Computed values

* COS in R3m, rhombohedral: rVV10 (remark: without LO-TO splitting) highest zone-center phonon frequency 1962 cm-1; vs expt.: COS (R3m): highest zone-centre phonon 2004 cm⁻¹ (film, 65 K, infrared transmission at normal incidence)
* Ir5Au in P4/mmm: optPBE-vdW (remark: without LO-TO splitting) highest zone-center phonon frequency 189 cm-1
* C<sub>2</sub>H<sub>4</sub>N<sub>4</sub> in P2<sub>1</sub>/c, monoclinic, pressure: 1 GPa: CHGNet 0.3.0+D3(BJ) (machine-learned potential) (remark: without LO-TO splitting) highest zone-center phonon frequency 3075 cm-1
* Ca2AgCuAs2 in P-6m2: MACE-MPA-0 (machine-learned potential) (remark: without LO-TO splitting) highest zone-center phonon frequency 214 cm-1
* TiAg<sub>2</sub>Al<sub>5</sub> in I4/mmm, tetragonal: PBEsol (remark: without LO-TO splitting) highest zone-center phonon frequency 329 cm-1
* ordered Hg<sub>0.5</sub>Zn<sub>0.5</sub>S<sub>0.5</sub>Se<sub>0.5</sub> in R3m, rhombohedral, +3% (0001) biaxial strain, out-of-plane dimension fixed: Stillinger-Weber (force field) (remark: without LO-TO splitting) highest zone-center phonon frequency 398 cm-1
* CO<sub>2</sub> in P4<sub>2</sub>/mnm, tetragonal, pressure: 2 GPa: rVV10 (remark: without LO-TO splitting) highest zone-center phonon frequency 2279 cm-1; vs expt.: CO2 (alpha-CO2 (cubic), Pa-3): highest zone-centre phonon 2344 cm⁻¹ (film, 65 K, infrared transmission spectroscopy)
* FeNi6 in R-3m: MACE-MPA-0 (machine-learned potential) (remark: without LO-TO splitting) highest zone-center phonon frequency 282 cm-1
* ordered In<sub>0.5</sub>Al<sub>0.5</sub>Te in I4/mcm, tetragonal: r2SCAN (remark: without LO-TO splitting) highest zone-center phonon frequency 345 cm-1
* BaPbTi2O6 in Pmm2: r2SCAN (remark: without LO-TO splitting) highest zone-center phonon frequency 781 cm-1
* C<sub>18</sub>H<sub>10</sub>S<sub>2</sub> in P2<sub>1</sub>/c, monoclinic: r2SCAN+D3(BJ) (remark: without LO-TO splitting) highest zone-center phonon frequency 3203 cm-1
* Cu<sub>3</sub>AsSe<sub>4</sub> in P-43m, cubic: PET-OMat-S (machine-learned potential) (remark: without LO-TO splitting) highest zone-center phonon frequency 202 cm-1